Computed values

Task: estimate the GGA-PBEsol result for LiBiTe2 (space group R3m, No. 160).
Answer: calculated E_gap 0.60 eV

Q: What does GGA-PBEsol give for ordered GaAs0.6Sb0.4 (space group Cm, No. 8) (biaxially strained by -2.4% in the (001) plane) (remark: doubtful: the gap is so narrow that the bands may be crossed or inverted)?
A: The calculated E_gap is 0.06 eV.
Measurements on GaAs0.6Sb0.4 (alloy, F-43m) find a band gap of 0.95 eV (298 K, E0 transition; flash-evaporated films and bulk samples, optical measurement).

Q: What does PBE+D3 give for Ga2PBi (space group R3m, No. 160) (-3% strain along [0001], no Poisson relaxation)?
A: The calculated E_gap is 0.00 eV.

Q: What does GGA-PBEsol give for a two-dimensional structure of PbSn3O4 (uniaxial strain ε_xx = +2.4%, x ∥ shortest lattice vector)?
A: The calculated E_gap is 2.46 eV.

Task: estimate the RPBE result for TaW (space group Cmmm, No. 65) (+3% strain along [100], no Poisson relaxation).
Answer: calculated E_gap 0.00 eV

Task: estimate the rVV10 result for B2NAs (space group C2/m, No. 12).
Answer: calculated E_gap 0.00 eV

Q: What does HSE give for TiWO5 (space group I4mm, No. 107) (pressurized to 10 GPa)?
A: The calculated E_gap is 2.10 eV.

Q: What does GGA-PBE give for cristobalite-type germanium(IV) oxide (space group P4_12_12, No. 92)?
A: The calculated E_gap is 3.27 eV.
Experiment gives GeO2 (rutile, P42/mnm) a band gap of 4.68 eV (10 K, optical absorption).